Q: What does GFN1-xTB (tight binding) give for GeSi4C5 [P3m1]?
A: The mh* (harmonic average over directions) is 0.878 m_e, the G_VRH is 130.7 GPa, the Hill Young's modulus EH is 320.9 GPa, the elastic tensor component C11 is 388.7 GPa and the elastic tensor component C12 is 117.2 GPa.

Q: What does DFT (PBE) give for L12 PtNi3?
A: The near-Fermi-level density of states (DOS, window half-width ≈ 0.2 eV) is 1.596 states/eV per atom, the mean Fermi speed is 2.239 10⁵ m/s, the spin polarization near the Fermi level is -69.66 % and the highest spin moment of any atom is 0.696 μ_B.

Q: What does DFT (PBE) give for HfTiO4 (hafnium titanate) [Pmmn] (at a pressure of 10 GPa) (remark: doubtful)?
A: The mh* (harmonic average over directions) is 1.108 m_e.

Q: What does GFN1-xTB (tight binding) give for β-copper(I) bromide [P6_3mc]?
A: The G_VRH is 11.63 GPa, the Hill Young's modulus EH is 32.36 GPa, the elastic tensor component C11 is 65.70 GPa, the elastic tensor component C12 is 42.80 GPa and the elastic tensor component C13 is 39.19 GPa.

Q: What does DFT (PBEsol) give for HfWO5 [Pmma]?
A: The incompressibility is 205 GPa.

As measured, unstrained ZnSnO3 (R-3) has an optical gap of 3.7 eV (at an unstated temperature, by optical absorption).
Q: What does HSE06 hybrid DFT give for ZnSnO3 (zinc metastannate) [R3m] (-1.2% biaxial strain parallel to (0001))?
A: The calculated smallest direct gap is 0.979 eV.

Task: estimate the r2SCAN+rVV10 result for PbGe3 [P-4m2] (remark: without LO-TO splitting).
Answer: highest-frequency Γ mode without LO–TO splitting 248 cm^-1

Task: estimate the DFT (PBEsol) result for Sn3SiGe4 [P3m1] (-3.6% biaxial strain parallel to (11-20), zero out-of-plane strain).
Answer: mean nearest-neighbour distance 2.463 angstrom, shortest Sn nearest-neighbour distance 2.546 angstrom and largest Sn–ligand distance in the first coordination shell 2.739 angstrom